At the r2SCAN level, CeCo3P2 (Pmm2) shows a theoretical band-gap energy of 0.00 eV. According to DD-r²SCANH with spin-orbit coupling, Cs2SrBr2Cl2 (I4/mmm) has a theoretical band-gap energy of 7.58 eV. At the HSE06 level, K2NiF4-type calcium orthogermanate shows a theoretical band-gap energy of 5.18 eV. At the r²SCAN+U level, Li₄GeV₂SiO₁₀ (P-4m2) shows a theoretical band-gap energy of 2.15 eV. At the DD-r²SCANH with spin-orbit coupling level, Sr₂NiH₄ (C2/m) shows a theoretical band-gap energy of 2.24 eV. At the DD-RSH-CAM with spin-orbit coupling level, CaCd2AsP (P3m1) shows a theoretical band-gap energy of 1.26 eV. According to r²SCAN+D4, SeOBr₂ (selenium oxybromide) (C2/c) has a theoretical band-gap energy of 2.60 eV. According to PBE, La₃Ta₂N₆ (I4/mmm) has a theoretical band-gap energy of 0.00 eV. According to HSE06, Cu₃In₃SiSe₈ (P-4) has a theoretical band-gap energy of 1.43 eV. According to r2SCAN, TaAsO₄ (Cc) has a theoretical band-gap energy of 3.14 eV. At the DD-r²SCANH with spin-orbit coupling level, ilmenite cadmium titanate shows a theoretical band-gap energy of 5.22 eV. In the lab, CdTiO3 (R-3) shows a band gap of 4.03 eV (film, 174.85 nm, UV-Vis transmission). At the HSE06+D3 level, ZrSnSe3 (R-3) shows a theoretical band-gap energy of 0.48 eV. In experiments on ZrSnSe3 (orthorhombic needle-like phase, Pnma), the band gap is 1.0 eV (single crystal, 300 K, spectroscopic ellipsometry). According to HSE06, Bi₄Te₃Se₃ (R3m) has a theoretical band-gap energy of 0.63 eV. According to an optimally tuned hybrid with spin-orbit coupling, cubic zinc telluride has a theoretical band-gap energy of 2.34 eV. Measurements on it find a band gap of 2.25 eV (cubic, 300 K). At the r2SCAN level, Ta₅W₃ (P4/mmm) shows a theoretical band-gap energy of 0.00 eV. At the HSE06 level, Cs₂LiIrCl₆ (P-3m1) shows a theoretical band-gap energy of 3.56 eV. At the HSE06 level, Tl₂Pt₃S₄ (R-3m) shows a theoretical band-gap energy of 1.81 eV. According to HSE06, RuSn (P2₁3) has a theoretical band-gap energy of 0.41 eV. At the r²SCANh level, BaLu₂S₄ (Pnma) shows a theoretical band-gap energy of 2.63 eV. At the HSE06 level, HfOS (hafnium oxysulfide) (P3m1) shows a theoretical band-gap energy of 3.04 eV. According to HSE06, Mg₂In₂Se₅ (Imm2) has a theoretical band-gap energy of 1.37 eV. At the HSE06 level, CrAsO4 (I41md) shows a theoretical band-gap energy of 2.23 eV. According to r2SCAN, NaPt₂Al (P6₃/mmc) has a theoretical band-gap energy of 0.00 eV. According to r2SCAN, RbNaBe₂As₂ (P-3m1) has a theoretical band-gap energy of 1.25 eV.